Simulation summary

## cubic KBi₂ in Fd3̄m, #227, +3.6% isotropic strain within the (001) plane
r2SCAN results
remark: doubtful: the k-mesh, or the interpolation on it, may be too coarse
ρ: 6.845 g cm⁻³
average nearest-neighbor distance: 3.512 Å
minimum first-shell distance around K: 3.826 Å
longest K bond length in the first coordination shell: 4.167 Å
strain along the (001) plane normal: -4.853 %

## orthorhombic Hf₃ZrO₈ in Pmm2, #25, +1.6% isotropic strain within the (001) plane
PBE results
total energy per atom referenced to zero strain: 9.432 meV atom⁻¹
average in-plane stress (tensile positive): 8.495 GPa

## V2Mo2Ge3Si5 in Amm2
optB88-vdW results
atomic volume: 14.3 A^3/atom

## BiSb in R3m
PBE results
ρ: 7.979 g cm⁻³
average nearest-neighbor distance: 3.031 Å
lattice constant a: 4.487 Å
lattice parameter c: 11.84 Å
smallest separation between any bismuth atom and another atom: 3.031 Å
measured: BiSb (R-3m): density 8.392 g/cm³ (284.15 K, specific gravity of Bi-Sb alloy)

## w-BN in P6₃mc, #186
HSE06 results
computed minimum direct band gap: 9.991 eV
measured: BN (hexagonal (h-BN), P63/mmc): smallest direct gap 6.4 eV (film, 300 K, photocurrent spectroscopy)

## Sn2SeTe3 in Imm2, on the lattice of Mo2SeTe3
PBE results
D(E) averaged from about 0.4 eV below to about 0.4 eV above E_F: 0.604 states/eV per atom

## MnNiTi2O6 in R3, +1.12% shear strain between [11-20] and [0001]
PBE results
magnetic moment per atom: 0.30 μB/atom

## wurtzite CdO
PET-OMat-S (machine-learned potential) results
shear modulus (VRH average): 22.34 GPa
modulus of elasticity (Hill average): 61.99 GPa
elastic stiffness constant C11: 123.8 GPa
elastic stiffness constant C12: 82.55 GPa
elastic stiffness constant C13: 75.26 GPa
elastic stiffness constant C33: 113.5 GPa